{"compound": "Y2Se2Te", "space_group": "Immm, orthorhombic", "system": "phosphorus substituting for tellurium, on 1 of 7 sublattice sites", "method": "HSE", "substitution energy [eV]": 1.9}
{"compound": "La6SiGe2Se3", "space_group": "P-1, triclinic", "system": "antimony substituting for germanium, on 1 of 6 sublattice sites", "method": "optB86b-vdW", "theoretical gap between filled and empty levels [eV]": 0.000}
{"compound": "Hf-Fe-Ir-Ga compound HfFeIrGa", "space_group": "F-43m, cubic", "method": "r²SCAN", "remark": "doubtful", "formation energy [eV/atom]": -0.5}
{"compound": "Zr-Pt-Sn compound Zr2Pt9Sn", "space_group": "P4/mmm, tetragonal", "system": "copper substituting for platinum (site 2 of 4), on 1 of 18 sublattice sites", "method": "BEEF-vdW", "density of states within about 0.4 eV of the Fermi level [states/eV per atom]": 0.309}
{"compound": "Pd-Ni-In compound PdNiIn4", "space_group": "Fmmm, orthorhombic", "system": "neutral interstitial nickel, supercell of 24 atoms", "method": "r2SCAN+rVV10", "density of states within about 0.4 eV of the Fermi level [states/eV per atom]": 0.417}
{"compound": "Li2ZnSi", "space_group": "P63/mmc", "method": "r²SCAN", "volume [Å³/atom]": 16, "expt.": "Li2ZnSi (P-3m1): volume = 16.06 Å³/atom (diffraction)"}
{"compound": "LiBa2Sr2B3N6", "space_group": "Fmmm, orthorhombic", "method": "GGA-PBEsol", "hole mass (harmonic mean over directions) [m_e]": 0.758}
{"compound": "Ba-Sr-Ca compound Ba6Sr5Ca", "space_group": "C2/m, monoclinic", "method": "r²SCAN", "volume [Å³/atom]": 60}
{"compound": "Co-Ni-Zn compound CoNi2Zn", "space_group": "R-3m, rhombohedral", "system": "(10-10) slab, 5.1 Å thick", "method": "HSE", "magnetic moment [μB/atom]": 0.9}
{"compound": "IrAsTe", "space_group": "P21/c", "system": "(110) surface, 13.1 Å film", "method": "SCAN+rVV10", "work function [eV]": 4.7}
{"compound": "Sc3As2S(010) surface", "space_group": "Immm, orthorhombic", "system": "5.3 Å thick", "method": "DFT-LDA", "work function [eV]": 3.9}
{"compound": "Cs2NbClI5", "space_group": "I4mm", "system": "Br substituting for Cl, 1 in 4", "method": "DFT-LDA", "remark": "doubtful: it includes the strain energy of another functional's geometry", "substitution energy [eV]": 0.3}
{"compound": "calcium platinum silicide Ca3Pt4Si2", "space_group": "C2/m, monoclinic", "system": "arsenic substituting for silicon, on 1 of 6 sublattice sites", "method": "GGA-PBEsol", "substitution energy [eV]": 0.3}
{"compound": "Ta3AlC2 MAX phase", "system": "lithium substituting for aluminum, on 1 of 8 sublattice sites", "method": "r²SCAN", "lattice constant a [Å]": 3.096, "lattice constant c [Å]": 19.15, "mean distance from the doped site to its 12 nearest neighbours [Å]": 2.983, "change in volume per atom [%]": 0.295}
{"compound": "Zr-Ti-Nb-Bi compound Zr4Ti2NbBi", "space_group": "Amm2, orthorhombic", "method": "HSE", "transverse speed of sound in a polycrystal [km/s]": 2.152, "elastic Debye temperature [K]": 260.8}
{"compound": "scandium silver arsenide ScAgAs2", "system": "slab cut parallel to the (101) plane, ca. 11 Å thick, in the ordered crystal's own setting, outermost Ag sites occupied by Pd", "method": "TASK", "theoretical band gap [eV]": 0.0}
{"compound": "hafnium molybdenum silicide Hf2Mo3Si", "space_group": "P63/mmc, hexagonal", "system": "zirconium substituting for hafnium, 25% Zr doping", "method": "HSE", "density of states within about 0.4 eV of the Fermi level [states/eV per atom]": 0.581}
{"compound": "epsilon-Fe2N-type ditungsten carbide", "system": "scandium substituting for tungsten, on 1 of 18 sublattice sites", "method": "r²SCAN", "lattice constant a [Å]": 5.228, "lattice constant c [Å]": 4.782, "mean distance from the doped site to its 3 nearest neighbours [Å]": 2.190, "change in volume per atom [%]": 0.887}
{"compound": "CuInSiTe4", "space_group": "I-4", "system": "Co substituting for Cu, 1 in 5", "method": "HSE", "net spin moment of the cell [μB]": 4, "largest spin moment on one atom [μB]": 2.472}
{"compound": "BaAlGa3O7", "space_group": "P63", "method": "GGA-PBEsol", "hole mass (harmonic mean over directions) [m_e]": 2.031, "shear modulus (Hill average) [GPa]": 71.87, "Young's modulus (Hill average) [GPa]": 185.1, "highest zone-centre vibration of the computed cell [cm⁻¹]": 801.9, "energy of mixing from BaGa4O7 and BaAl4O7 in the P63/m structure [meV/atom]": -7.647, "Poisson's ratio (Hill average)": 0.288}
{"compound": "Ti-Ag-Al compound TiAgAl2", "space_group": "I-4m2, tetragonal", "system": "(100) slab, 7.8 Å thick", "method": "HSE", "remark": "doubtful: it includes the strain energy of another functional's geometry", "surface energy [J/m2]": 1.7}
{"compound": "Fe-Pd-Pt compound Fe12PdPt3", "space_group": "Im-3m, cubic", "method": "PBEsol+DMFT", "largest lasting moment of a d shell in the paramagnet [μB]": 1.991, "largest instantaneous moment of a d shell [μB]": 2.494, "mass enhancement of the quasiparticles": 4.614}
{"compound": "Ta2NiSi2", "space_group": "C2/m", "system": "(001) surface, 8.0 Å film", "method": "r²SCAN", "surface energy [J/m2]": 2.6}
{"compound": "Rh-Co-Zn compound Rh9Co2Zn", "space_group": "P4/mmm, tetragonal", "method": "HISS", "largest spin moment on one atom [μB]": 2.550}